First-principles data

[hybrid DFT (HSE06)] rhombohedral SnPbPo2 (space group R-3m): calculated E_gap = 0.22 eV
[SCAN] cubic perovskite PbCsBr3: direction-averaged hole mass m_h (harmonic mean) = 0.178 m₀ [lab value: PbCsBr3 (Pnma): hole mass 0.26 m_e (angle-resolved photoelectron spectroscopy)]
[HSE06+D3(BJ)] monoclinic Ga3In3S2Te4 (space group Cm): calculated widest band gap in the vicinity of the Fermi level = 1.368 eV, calculated energy of the lowest unoccupied state relative to the highest occupied state = 1.368 eV
[HSE06+D3(BJ)] trigonal Sn3ZrS6Se2 (space group P3m1), arsenic-for-selenium substitution (next to 3 Zr), 1 in 6 (remark: doubtful: it includes the strain energy of another functional's geometry): substitution energy = 2.64 eV
[PBEsol+DMFT] ZrMn6AlSn5 (space group P-6m2), neutral Al-on-Sn antisite (site 3 of 4), 39-atom cell: largest lasting magnetic moment of any d shell in the paramagnetic regime = 2.247 μB, largest instantaneous d-shell magnetic moment = 2.816 μB
[hybrid DFT (HSE06)] triclinic Sn2GeSi9 (space group P1), neutral tin vacancy (next to 4 Si), 24-atom cell: calculated energy of the lowest unoccupied state relative to the highest occupied state = 0.000 eV
[r2SCAN+rVV10] tetragonal GaCoSc2 (space group P4/mmm), rhodium-for-cobalt substitution, 1 in 8 (remark: doubtful: it includes the strain energy of another functional's geometry): substitution energy = -1.30 eV
[r2SCAN+rVV10] rhombohedral CrZnLa2O6 (space group R-3): magnetization M = 0.20 μ_B/atom
[DFT (LDA)] trigonal Al3Cu2Ag3 (space group P3m1), neutral aluminum antisite on the copper site (next to 3 Al and 9 Cu), 32-atom cell: density of states N(E) averaged over approximately E_F ± 0.4 eV = 0.322 states/eV per atom
[DD-r2SCANH] monoclinic CsCOF3 (space group P21/c): calculated widest band gap in the vicinity of the Fermi level = 11.33 eV, calculated energy of the lowest unoccupied state relative to the highest occupied state = 11.33 eV
[r2SCANh] trigonal ZnS (space group P3m1): calculated widest band gap in the vicinity of the Fermi level = 3.414 eV, calculated energy of the lowest unoccupied state relative to the highest occupied state = 3.414 eV [lab value: ZnS (phase not stated): band gap 3.68 eV (300 K)]
[DFT (r2SCAN)] Cr3Si-type Mo3Si, zinc-for-molybdenum substitution, 1 in 24: substitution energy = 1.86 eV
[hybrid DFT (HSE06)] monoclinic CrRbI3 (space group C2/m), (100) slab, 6.8 Å film (remark: doubtful: the cell's symmetry or starting geometry may have kept it from a lower structure): calculated E_gap = 1.48 eV
[r2SCAN+SOC] hexagonal Al2RhZr6 (space group P-62m), mercury-for-aluminum substitution, 1 in 6: density of states N(E) averaged over approximately E_F ± 0.4 eV = 1.008 states/eV per atom
[HISS] tetragonal Pd9Hf2Mg (space group P4/mmm): density of states N(E) averaged over approximately E_F ± 0.4 eV = 0.216 states/eV per atom
[TASK] L10 IrNb, aluminum-for-niobium substitution, 25% Al: density of states N(E) averaged over approximately E_F ± 0.4 eV = 0.585 states/eV per atom